First-principles data

crystal, space group, theory, remark, theoretical band gap [eV], expt.
LiAl7O2N6, No. 26, DFT-HSE06, -, 5.46, -
Ca12Mg6Sb4As2S9, No. 12, DFT-HSE06, -, 1.69, -
LiAlC, No. 70, DD-r²SCANH, -, 2.12, -
NaDyTi2O6, No. 31, DFT-HSE06, 4f levels left out, 4.06, -
ternary skutterudite Rh2Ge3Se3, -, DFT-HSE06, -, 0.97, -
tungsten sulfoselenide, No. 164, r²SCAN+rVV10, -, 0.98, "WSeS (P3m1): optical gap 1.89 eV (film, 1 layer, 4 K, reflectance contrast and photoluminescence)"
Sr5Pt2Cu2Sb4Cl2, No. 166, r²SCAN+rVV10, -, 0.00, -
Ba12H5I12F7, No. 16, DFT-HSE06, -, 4.68, -
Zr3Ni, I-42m, DFT-r2SCAN, -, 0.00, -
ZrMnGe, No. 129, DFT-r2SCAN, -, 0.00, -
CsAgSiTe3, Cmcm, HSEsol, -, 1.67, -
Li2SrO2, P-3m1, DFT-HSE06, -, 5.81, -